According to DFT-r2SCAN, Ni2 Te2 V1 (P4mm, no. 99) has a maximum on-site magnetic moment of 2.22 Bohr magnetons, a volume magnetization μ_0M of 0.17 T, a magnitude of the spin polarization at the Fermi level of 34 % and a lowest energy among non-FM spin configurations, referenced to FM of 44 meV per magnetic atom.
At the r2SCAN+rVV10 level, Mn2 Si1 Te4 (I-4, no. 82) shows a maximum on-site magnetic moment of 4.33 Bohr magnetons, a volume magnetization μ_0M of 0.00 T and a lowest energy among non-FM spin configurations, referenced to FM of -73 meV per magnetic atom.
At the DFT-r2SCAN level, MnZnAl2 (I4/mmm) shows a maximum on-site magnetic moment of 3.04 Bohr magnetons, a volume magnetization μ_0M of 0.00 T, a magnitude of the spin polarization at the Fermi level of 0.00 % and a lowest energy among non-FM spin configurations, referenced to FM of -295.5 meV per magnetic atom.
According to DFT-r2SCAN, Pd1 Pt9 (P-6m2, no. 187) (remark: the magnetic order is undecided) has a maximum on-site magnetic moment of 0.24 Bohr magnetons, a volume magnetization μ_0M of 0.15 T, a magnitude of the spin polarization at the Fermi level of 12 % and a lowest energy among non-FM spin configurations, referenced to FM of 1 meV per magnetic atom.
At the r2SCAN+rVV10 level, ordered MnIn0.5Ga0.5AlTe3Se (Pm, no. 6) shows a maximum on-site magnetic moment of 4.28 Bohr magnetons, a volume magnetization μ_0M of 0.00 T and a lowest energy among non-FM spin configurations, referenced to FM of -62 meV per magnetic atom.
At the r2SCAN+rVV10 level, O7 Ru1 Si2 (P-1, no. 2) (remark: the magnetic order is undecided) shows a maximum on-site magnetic moment of 1.10 Bohr magnetons and a volume magnetization μ_0M of 0.04 T.
According to r2SCAN+rVV10, Co1 Mo1 S6 Ti1 (Pm, no. 6) has a maximum on-site magnetic moment of 1.11 Bohr magnetons and a magnitude of the spin polarization at the Fermi level of 53 %.
At the r2SCAN+U level, Co1 Cu1 F3 (P-1, no. 2) shows a maximum on-site magnetic moment of 2.64 Bohr magnetons, a volume magnetization μ_0M of 0.00 T, a magnitude of the spin polarization at the Fermi level of 0.00 % and a lowest energy among non-FM spin configurations, referenced to FM of -14 meV per magnetic atom.
According to DFT-r2SCAN, Cr2 O9 W2 (Pmmn, no. 59) has a maximum on-site magnetic moment of 2.26 Bohr magnetons, a volume magnetization μ_0M of 0.00 T and a lowest energy among non-FM spin configurations, referenced to FM of -15 meV per magnetic atom.
According to r2SCAN+U, Ba2 Cu1 O8 Pt1 Y2 (Pnma, no. 62) (remark: the magnetic order is undecided) has a maximum on-site magnetic moment of 0.67 Bohr magnetons, a volume magnetization μ_0M of 0.00 T and a lowest energy among non-FM spin configurations, referenced to FM of 0.0 meV per magnetic atom.
At the r2SCAN+U level, Co1 F7 Mn1 Y1 (Cc, no. 9) shows a maximum on-site magnetic moment of 4.26 Bohr magnetons, a volume magnetization μ_0M of 0.00 T and a lowest energy among non-FM spin configurations, referenced to FM of -12 meV per magnetic atom.
According to DFT-r2SCAN, SrNi5 (P6/mmm) has a maximum on-site magnetic moment of 0.63 Bohr magnetons, a volume magnetization μ_0M of 0.36 T, a magnitude of the spin polarization at the Fermi level of 71 % and a lowest energy among non-FM spin configurations, referenced to FM of 34 meV per magnetic atom.
At the DFT-PBEsol level, Mn1 P1 (Pnma, no. 62) (remark: the magnetic order is undecided) shows a maximum on-site magnetic moment of 0.57 Bohr magnetons, a volume magnetization μ_0M of 0.00 T, a magnitude of the spin polarization at the Fermi level of 0.00 % and a lowest energy among non-FM spin configurations, referenced to FM of 0.0 meV per magnetic atom. As measured, it has an ordered moment of 1.3 μB (for Mn) and a saturation moment per atom of 0.65 μB (saturation moment per Mn atom).
At the r2SCAN+rVV10 level, Cu1 O6 Sb1 Ti2 (Amm2, no. 38) shows a maximum on-site magnetic moment of 0.46 Bohr magnetons, a volume magnetization μ_0M of 0.06 T, a magnitude of the spin polarization at the Fermi level of 84 % and a lowest energy among non-FM spin configurations, referenced to FM of 21 meV per magnetic atom.
At the DFT-HSE06 level, Li1 Ni3 O4 (Cmmm, no. 65) (remark: the magnetic order is undecided) shows a maximum on-site magnetic moment of 1.68 Bohr magnetons, a volume magnetization μ_0M of 0.17 T and a lowest energy among non-FM spin configurations, referenced to FM of -76 meV per magnetic atom.
According to DFT-r2SCAN, Al1 Ge1 Mn4 Sn1 (P4/nmm, no. 129) (remark: the magnetic order is undecided) has a maximum on-site magnetic moment of 3.95 Bohr magnetons, a volume magnetization μ_0M of 0.77 T, a magnitude of the spin polarization at the Fermi level of 25 % and a lowest energy among non-FM spin configurations, referenced to FM of -71 meV per magnetic atom.
At the DFT-r2SCAN level, Cu1 Ni4 Pd3 (R-3m, no. 166) shows a maximum on-site magnetic moment of 0.96 Bohr magnetons, a volume magnetization μ_0M of 0.47 T, a magnitude of the spin polarization at the Fermi level of 57 % and a lowest energy among non-FM spin configurations, referenced to FM of 47 meV per magnetic atom.
According to DFT-r2SCAN, Al1 Mo3 N5 (P2_1, no. 4) (remark: the magnetic order is undecided) has a maximum on-site magnetic moment of 0.61 Bohr magnetons, a volume magnetization μ_0M of 0.00 T, a magnitude of the spin polarization at the Fermi level of 0.00 % and a lowest energy among non-FM spin configurations, referenced to FM of -2 meV per magnetic atom.
At the DFT-r2SCAN level, Cr1 Ga3 N3 V5 (P31m, no. 157) (remark: the magnetic order is undecided) shows a maximum on-site magnetic moment of 2.28 Bohr magnetons, a volume magnetization μ_0M of 0.03 T, a magnitude of the spin polarization at the Fermi level of 12 % and a lowest energy among non-FM spin configurations, referenced to FM of -62 meV per magnetic atom.
According to DFT-r2SCAN, Li1 Mn2 Pd3 (Pmma, no. 51) has a maximum on-site magnetic moment of 4.12 Bohr magnetons, a volume magnetization μ_0M of 0.00 T, a magnitude of the spin polarization at the Fermi level of 0.00 % and a lowest energy among non-FM spin configurations, referenced to FM of -90 meV per magnetic atom.
At the DFT-r2SCAN level, Al6 O35 Sm6 Sr9 Tc4 (Immm, no. 71) (remark: 4f moments left out) shows a maximum on-site magnetic moment of 1.38 Bohr magnetons, a volume magnetization μ_0M of 0.00 T and a lowest energy among non-FM spin configurations, referenced to FM of -390 meV per magnetic atom.
At the DFT-r2SCAN level, Ge2 La3 Nb2 (I4/mmm, no. 139) (remark: the magnetic order is undecided) shows a maximum on-site magnetic moment of 0.57 Bohr magnetons, a volume magnetization μ_0M of 0.00 T, a magnitude of the spin polarization at the Fermi level of 0.00 % and a lowest energy among non-FM spin configurations, referenced to FM of 0.0 meV per magnetic atom.
According to DFT-r2SCAN, Al1 Fe1 Mn1 (P6_3/mmc, no. 194) has a maximum on-site magnetic moment of 3.48 Bohr magnetons, a volume magnetization μ_0M of 1.73 T, a magnitude of the spin polarization at the Fermi level of 41 % and a lowest energy among non-FM spin configurations, referenced to FM of 27 meV per magnetic atom.
According to r2SCAN+U, Ca2 F6 Ti1 (Pmmn, no. 59) has a maximum on-site magnetic moment of 1.48 Bohr magnetons, a volume magnetization μ_0M of 0.00 T and a lowest energy among non-FM spin configurations, referenced to FM of -1 meV per magnetic atom.